Crystal, Space group, Case, experiment, Method, Remark, Computed band gap [eV]
tetragonal ordered Hf0.5Zr0.5N, No. 129, -, -, optB88-vdW, -, 0.00
orthorhombic LiCH3O3, No. 33, -, -, HSE06@PBE, -, 7.25
siderite (iron carbonate), -, -1% biaxial strain parallel to (11-20), -, r2SCAN meta-GGA, -, 0.00
Pb2TeS, P4/mmm, -, -, WC, doubtful: the gap is so narrow that the bands may be crossed or inverted, 0.03
BiSbI6, -, two-dimensional crystal, -, HSE06 hybrid DFT, -, 2.93
BaClI, F-43m, -, -, DFT (PBEsol), -, 4.39
rocksalt tungsten carbide, -, -0.5% biaxial strain parallel to (110), "unstrained WC (cubic, Fm-3m): band gap = 0 eV (a metal, no gap)", DFT (PBEsol), -, 0.00
orthorhombic CaRuO3 (calcium ruthenium trioxide), No. 74, -, "CaRuO3 (Pnma): band gap = 0 eV (a metal, no gap)", revPBE, -, 0.00